Calculations on orthorhombic CoPTe [Pca2₁] with HSE06 yield a calculated band gap Eg of 1.02 eV. Calculations on a (001) slab of orthorhombic TlCO₂H [Pnna] (11.7 Å film) with HISS+SOC yield a calculated band gap Eg of 4.53 eV. Calculations on a (100) slab of tetragonal ordered AlP₀.₂Sb₀.₈ [I-4] (14.2 Å film) with HSE06 yield a calculated band gap Eg of 0.63 eV. Calculations on a (110) slab of cubic AlAu₂Ti [Fm-3m] (9.0 Å film) with HSE06 yield a calculated band gap Eg of 0.00 eV. Calculations on a (0001)-oriented film of Rh₃Ta (about 11 Å thick, with Ni for the outermost Rh) with HSE06 yield a calculated band gap Eg of 0.00 eV. Calculations on a (100) slab of tetragonal NiSr₂H₅ [I4mm] (5.2 Å film) with r²SCAN yield a calculated band gap Eg of 0.00 eV. In experiments on ZnSrO2 (Pnma), the band gap is 3.95 eV (nanostructure, optical absorption edge). With r²SCAN, we obtain for a (100) slab of orthorhombic ZnSrO₂ [Pnma] (14.5 Å film) (remark: doubtful: the cells may differ in a second way, such as a distortion that only some of them made, so their differences needn't come from the stated change) a calculated band gap Eg of 1.32 eV. Calculations on a (100) slab of orthorhombic CoYGe₂ [Cmcm] (10.2 Å film) with HSE06 yield a calculated band gap Eg of 0.00 eV. With HSE06, we obtain for cubic MnCs₂Br₆ [Fm-3m] a calculated band gap Eg of 1.23 eV. Calculations on a 2D sheet of monoclinic Pb₂SrO₂Cl₂ [C2/m] (1 layer) with HSE06 yield a calculated band gap Eg of 4.10 eV. Calculations on monoclinic ordered MgHfPt₂Sb₁.₅As₀.₅ [C2] with mBEEF yield a calculated band gap Eg of 0.00 eV. Calculations on a (10-10) slab of trigonal Ga₂Ni₂ScLa [P-3m1] (11.0 Å film) with HSE06 yield a calculated band gap Eg of 0.00 eV.